r2SCAN+U predicts that CuO₂₄P₆Sn₂Ti₃ (space group P1) has a site moments (Cu) of 0.73 μB.
DFT-r2SCAN gives Ge₂RhRuYb (space group I-4m2) a site moments (Yb) of 0.20 μB.
r2SCAN+rVV10 gives CeCs₂Se₆U₂ (space group C2/m) a site moments (Ce) of 1.03 μB and a site moments (U) of 2.35 μB.
DFT-r2SCAN predicts that Cr₂Pu₅S₁₂ (space group C2/m) has a site moments (Cr) of 2.64 μB.
r2SCAN+U gives Mo₂NpO₆ (space group P4₂/mnm) a site moments (Np) of 2.30 μB and a site moments (Mo) of 1.41 μB.
DFT-r2SCAN gives Pd₃Rh (space group Pm-3m) a site moments (Rh) of 1.20 μB and a site moments (Pd) of 0.46 μB.
DFT-r2SCAN predicts that Fe₅Ir₆Ru (space group Immm) has a site moments (Ru) of -0.95 μB.
r2SCAN+U predicts that CeCsMo₂O₈ (space group P-3m1) has a site moments (Ce) of 0.95 μB.
r2SCAN+U gives GeMnO₆Sn (space group P4₂nm) a site moments (Mn) of 2.64 μB.
r2SCAN+U+rVV10 predicts that SnVBr4 (space group P2/m) has a site moments (V) of 2.61 μB.
DFT-r2SCAN predicts that Rb2Pu3IrO12 (space group C2) has a site moments (Ir) of -0.54 μB.
r2SCAN+U+rVV10 gives Br₆ISTi₃ (space group P3m1) a site moments (Ti) of 0.85 μB and a site moments (S) of -0.03 μB.
r2SCAN+U predicts that CsF₄Mn (space group P4/n) has a site moments (Mn) of 3.29 μB. Measurements on it find an ordered moment of 4 μB (for Mn, 2.2 K, neutron powder diffraction).
r2SCAN+U predicts that litidionite (CuKNaO₁₀Si₄) has a site moments (Cu) of 0.75 μB.
DFT-r2SCAN predicts that Co4NiIr3 (space group C2/m) has a site moments (Ni) of 0.81 μB.
DFT-r2SCAN predicts that GeMn₃Sn₂ (space group P6/mmm) has a site moments (Mn) of 2.76 μB, a site moments (Sn) of -0.12 μB and a site moments (Ge) of -0.27 μB.
DFT-r2SCAN predicts that MnPt₂Ti (space group P4/mmm) has a site moments (Ti) of -0.79 μB, a site moments (Mn) of 3.65 μB and a site moments (Pt) of 0.13 μB.
r2SCAN+U gives O₄PaPu (space group I4₁/amd) a site moments (Pa) of 0.11 μB and a site moments (Pu) of 4.37 μB.
r2SCAN+U+rVV10 predicts that C8H13BaCoNO10 (space group P-1) has a site moments (Co) of 2.57 μB.
r2SCAN+U gives KPb2NpBr8 (space group P2/m) a site moments (Np) of 3.78 μB.
DFT-r2SCAN gives LaO₁₂Ta₄ (space group Im-3m) a site moments (O) of 0.09 μB.
DFT-r2SCAN gives TaV2Sn (space group Ama2) a site moments (Ta) of -0.09 μB.
DFT-r2SCAN gives La₅Mg₆Sc (space group Cmmm) a site moments (Sc) of -0.12 μB.
DFT-r2SCAN gives O₄TaZr (space group P2₁/c) a site moments (Zr) of 0.07 μB and a site moments (Ta) of 0.16 μB.
DFT-r2SCAN gives ordered W₀.₇₅Mo₀.₂₅Cr (space group P4/mmm) a site moments (Mo) of -0.19 μB.
DFT-r2SCAN gives CoMn₃W₂ (space group R-3m) a site moments (W) of -0.09 μB and a site moments (Co) of 0.51 μB.
r2SCAN+rVV10 predicts that K₄LiPa₃Te₈ (space group R-3m) has a site moments (Pa) of 1.22 μB.
r2SCAN+rVV10 gives At₆CeNaRb₂ (space group Fm-3m) a site moments (Ce) of 1.04 μB.
DFT-r2SCAN predicts that ZrNb2Ru3 (space group Cmmm) has a site moments (Zr) of -0.04 μB and a site moments (Nb) of 0.05 μB.
r2SCAN+U predicts that CoMg₃₀O₃₂V (space group P4/mmm) has a site moments (Co) of 2.58 μB and a site moments (V) of -2.19 μB.
DFT-r2SCAN gives Al₉Co₂Eu (space group P6/mmm) a site moments (Eu) of 6.92 μB.
r2SCAN+rVV10 predicts that CeLaPt₂Sb₂ (space group P3m1) has a site moments (Ce) of 0.99 μB.